{"compound": "tetragonal Cu4 Li22 O13", "space_group": "I4/m", "method": "HSE06", "computed smallest direct band-gap energy Eg,dir [eV]": 4.34}
{"compound": "K5TiVOF12", "space_group": "Cm", "method": "HSE06", "computed smallest direct band-gap energy Eg,dir [eV]": 3.39}
{"compound": "monoclinic Al2 Mg1 Se3 Te1", "space_group": "P2/m", "method": "HSE06", "computed smallest direct band-gap energy Eg,dir [eV]": 2.23}
{"compound": "VO2F", "space_group": "P21/m", "system": "no spin", "method": "r²SCAN+U", "computed smallest direct band-gap energy Eg,dir [eV]": 3.17}
{"compound": "rhombohedral Cr3 Mg2 Mo1 Te8", "space_group": "R-3m", "method": "HSE06", "computed smallest direct band-gap energy Eg,dir [eV]": 1.23}
{"compound": "tetragonal As2 Br1 H1 Mn4", "space_group": "P-4m2", "method": "r²SCAN", "computed smallest direct band-gap energy Eg,dir [eV]": 0.45}
{"compound": "CsScO2", "space_group": "I-42d", "method": "HSE06", "computed smallest direct band-gap energy Eg,dir [eV]": 5.34}
{"compound": "tetragonal O1 Te1 Th1", "space_group": "P4/nmm", "lab value": "optical gap = 1.45 eV (at an unstated temperature, by optical absorption, on a single crystal)", "method": "HSE06", "computed smallest direct band-gap energy Eg,dir [eV]": 0.89}
{"compound": "tetragonal Al1 Ba1 Sc1 Te4", "space_group": "I-4", "method": "r²SCAN+rVV10", "computed smallest direct band-gap energy Eg,dir [eV]": 2.02}
{"compound": "monoclinic Ge2 N2 O1", "space_group": "C2/c", "method": "HSE06", "computed smallest direct band-gap energy Eg,dir [eV]": 4.11, "computed energy gap including spin-orbit interaction [eV]": 3.95}
{"compound": "orthorhombic In1 Mg1 N3 Zr1", "space_group": "Imm2", "method": "r²SCAN", "computed smallest direct band-gap energy Eg,dir [eV]": 1.98}
{"compound": "triclinic Cd1 Hf1 Li2 Mg1 O5", "space_group": "P1", "method": "HSE06", "computed smallest direct band-gap energy Eg,dir [eV]": 4.29, "computed energy gap including spin-orbit interaction [eV]": 4.26}
{"compound": "YbVO2", "space_group": "Fd-3m", "method": "r²SCAN", "computed smallest direct band-gap energy Eg,dir [eV]": 0.05}
{"compound": "tetragonal As2 Cd1", "space_group": "I4₁22", "method": "HSE06", "computed smallest direct band-gap energy Eg,dir [eV]": 1.50}
{"compound": "orthorhombic Cr1 N5 P2", "space_group": "Imm2", "method": "r²SCAN+rVV10", "computed smallest direct band-gap energy Eg,dir [eV]": 1.27}
{"compound": "monoclinic F1 Ge2 S4", "space_group": "C2", "method": "r²SCAN+rVV10", "computed smallest direct band-gap energy Eg,dir [eV]": 1.20}
{"compound": "rhombohedral Ag1 Ca1 Lu1 Te3", "space_group": "R3m", "method": "r²SCAN+rVV10", "computed smallest direct band-gap energy Eg,dir [eV]": 2.00}
{"compound": "tetragonal La1 Na1 O5 Rb1 Ta1", "space_group": "P4/nmm", "method": "r²SCANh", "computed smallest direct band-gap energy Eg,dir [eV]": 5.06, "computed energy gap including spin-orbit interaction [eV]": 4.99, "density [g/cm3]": 5.98, "energy relative to competing phases [meV atom⁻¹]": -44}
{"compound": "cubic Ni1 S1", "space_group": "Fm-3m", "method": "HSE06", "computed smallest direct band-gap energy Eg,dir [eV]": 2.62}
{"compound": "Al2Te2S", "space_group": "Cmc21", "method": "r²SCAN+rVV10", "computed smallest direct band-gap energy Eg,dir [eV]": 2.89}
{"compound": "TaMo2O6", "space_group": "P42nm", "method": "HSE06", "computed smallest direct band-gap energy Eg,dir [eV]": 1.25, "density [g/cm3]": 7.45, "energy relative to competing phases [meV atom⁻¹]": 18}
{"compound": "monoclinic Be4 Ga2 Ge3 N10 Si1", "space_group": "C2", "method": "r²SCANh", "computed smallest direct band-gap energy Eg,dir [eV]": 4.45, "density [g/cm3]": 4.98, "energy relative to competing phases [meV atom⁻¹]": 29}
{"compound": "NiCoMnMo4B7N7SeS7Cl6", "space_group": "P-3", "method": "HSE06", "computed smallest direct band-gap energy Eg,dir [eV]": 1.76}
{"compound": "tetragonal Al2 S4 Zn1", "space_group": "I-4", "method": "r²SCAN", "computed smallest direct band-gap energy Eg,dir [eV]": 3.75}
{"compound": "orthorhombic Ag3 O4 V1", "space_group": "Pnma", "method": "HSEsol", "computed smallest direct band-gap energy Eg,dir [eV]": 2.36, "density [g/cm3]": 6.11, "energy relative to competing phases [meV atom⁻¹]": 23}
{"compound": "tetragonal Ag3 Al1 P2", "space_group": "I-42d", "method": "r²SCAN+rVV10", "computed smallest direct band-gap energy Eg,dir [eV]": 0.25}
{"compound": "SnGeSb2", "space_group": "Cm", "system": "no spin", "method": "r²SCAN+rVV10", "computed smallest direct band-gap energy Eg,dir [eV]": 0.37}
{"compound": "monoclinic H2 N2 O4 Si3", "space_group": "C2/c", "method": "HSE06", "computed smallest direct band-gap energy Eg,dir [eV]": 6.90}
{"compound": "Cu2TiO4", "space_group": "I41/amd", "method": "r²SCAN", "computed smallest direct band-gap energy Eg,dir [eV]": 1.46}
{"compound": "orthorhombic F8 Pd1 Zr1", "space_group": "Pmn2₁", "method": "r²SCAN+rVV10", "computed smallest direct band-gap energy Eg,dir [eV]": 1.17}
{"compound": "orthorhombic Bi1 Ca1 Ga1 O4", "space_group": "Pbca", "system": "spin-unpolarized", "method": "r²SCAN+U", "computed smallest direct band-gap energy Eg,dir [eV]": 3.11}
{"compound": "triclinic As1 Hf1 La1 O6", "space_group": "P-1", "method": "r²SCAN+rVV10", "computed smallest direct band-gap energy Eg,dir [eV]": 4.25}